DFT results

ordered Hf0.5Ti0.5Ag in P21/m, no. 11, SL with (m, n) = (2, 2)
functional: DFT-LDA
computed band gap: 0.00 eV

CuAgIn2Te4 in Pm, no. 6, SL with (m, n) = (1, 1)
functional: r2SCAN+rVV10
volume per atom: 31.8 A^3/atom

WMnO4 in Cmcm, no. 63
functional: r2SCAN0
remark: not the ground state
largest atomic spin magnetic moment: 4.610 μB
experiment: WMnO4 (P2/c): ordered moment = 4.6 μB (for Mn, at a low temperature, by neutron powder diffraction, on a polycrystal)

ordered CoZnSn0.5Ge0.5 in Cm, no. 8, SL with (m, n) = (2, 2)
functional: MACE-MPA-0 (machine-learned potential)
enthalpy of formation: -0.09 eV/atom

HfNbCr4 in F-43m
functional: DFT (PBEsol)
electronic DOS in a window of about ±0.4 eV centered on the Fermi energy: 0.772 states/eV per atom
GH: 82.00 GPa
Hill-averaged Young's modulus: 219.5 GPa
C11: 325.8 GPa
C12: 176.8 GPa
C44: 87.43 GPa

CdGeN2 in I-42d
functional: LAK
volume per atom: 13.7 A^3/atom

TiCo2CuAl2 in Amm2, no. 38
functional: MS-PBEl
remark: doubtful: it includes the strain energy of another functional's geometry
enthalpy of formation: -0.45 eV/atom

CuBSeS in I212121, no. 24, SL with (m, n) = (1, 1)
functional: GW (G0W0 from r2SCAN)
E_onset (α = 10 μm⁻¹): 3.292 eV
reflectivity at 589 nm: 25.68 %
refractive index at a wavelength of 589 nm: 3.054
extinction coefficient at 589 nm: 0.000
refractive index at a wavelength of 193 nm: 2.455
extinction coefficient at 193 nm: 1.136

CrV2C in Cmcm, no. 63
functional: SevenNet-0 (machine-learned potential)
remark: doubtful: it relaxed to a cell whose proportions differ from the given one's by over 8%
volume per atom: 10.4 A^3/atom

ordered Hf0.5Zr0.5NiCuAl in P-3m1, no. 164, SL with (m, n) = (2, 2)
functional: HSE06 hybrid DFT
enthalpy of formation: -0.51 eV/atom

Sc2HfTl in P4/mmm, no. 123
functional: TPSS
remark: doubtful: it includes the strain energy of another functional's geometry
enthalpy of formation: -0.15 eV/atom

MgGeSbAs in I212121, no. 24, SL with (m, n) = (1, 1)
functional: r2SCAN meta-GGA
reciprocal of the direction-averaged inverse hole effective mass: 0.145 m_0

YScAu2Cd2 in P4/mmm, 1 + 1 superlattice
functional: PET-OMat-S (machine-learned potential)
GH: 25.88 GPa
Hill-averaged Young's modulus: 69.94 GPa
C11: 94.29 GPa
C12: 76.16 GPa
C13: 60.02 GPa
C33: 125.5 GPa

Y3CdN in P4/mmm, no. 123
functional: HSE06 hybrid DFT
computed band gap: 0.00 eV

La4Pd4CuAg in Pmmm, no. 47, SL with (m, n) = (1, 1)
functional: PET-OMat-S (machine-learned potential)
enthalpy of formation: -0.64 eV/atom

Ta4ReWMnCr in Pmm2, no. 25, SL with (m, n) = (1, 1)
functional: DFT (PBEsol)
enthalpy of formation: -0.18 eV/atom

YRh in P63/mmc, no. 194
functional: r2SCAN meta-GGA
density ρ: 7.217 g/cm^3
average nearest-neighbour interatomic distance: 2.823 Å
lattice parameter a: 4.204 Å
unit-cell parameter c: 5.768 Å
mean bond length at the Rh site for 8-fold coordination: 2.838 Å

HfPd in P4/nmm
functional: MN12-SX
computed band gap: 0.00 eV

Pt2Al3 in P-3m1, no. 164
functional: RPA@r2SCAN
enthalpy of formation: -1.03 eV/atom
experiment: formation enthalpy = -475 kJ/mol (quoted from the de Boer and Pretorius compilations)

HfCr2 in Fd-3m, no. 227
functional: MS-B86bl
enthalpy of formation: 0.03 eV/atom

Ti2MoCu in P4/mmm, no. 123
functional: r2SCAN meta-GGA
volume per atom: 15.1 A^3/atom

HfSc2Cu in P4/mmm
functional: DFT (PBEsol)
electronic DOS in a window of about ±0.4 eV centered on the Fermi energy: 1.109 states/eV per atom

MgZnC3 in P2/m, no. 10, SL with (m, n) = (1, 1)
functional: HSEsol
computed band gap: 1.32 eV

ordered KAu2As0.5P0.5 in Pc, no. 7, SL with (m, n) = (2, 2)
functional: r2SCAN meta-GGA
reciprocal of the direction-averaged inverse hole effective mass: 0.280 m_0